Calculated properties

At the PBE level, SnO2 [P3221] (remark: without LO-TO splitting) shows a top optical phonon of 701 cm-1. Experiment gives SnO2 (rutile, P42/mnm) a highest zone-centre phonon of 776 cm⁻¹ (single crystal, B2g, Raman).
According to PET-OMat-S (machine-learned potential), ordered Sc0.5Ga0.5N [P3m1] (remark: without LO-TO splitting) has a top optical phonon of 610 cm-1.
At the Tersoff (force field) level, ordered Ge0.25Si0.75 [P2/m] (+2.4% (001) biaxial strain, out-of-plane dimension fixed) (remark: without LO-TO splitting) shows a top optical phonon of 498 cm-1. Measurements on Ge0.25Si0.75 (diamond-type random alloy, Fd-3m) find a highest zone-centre phonon of 502 cm⁻¹ (film, 300 K, Raman scattering).
According to PBEsol, Ta2O5 [Pmmn] (remark: without LO-TO splitting) has a top optical phonon of 996 cm-1.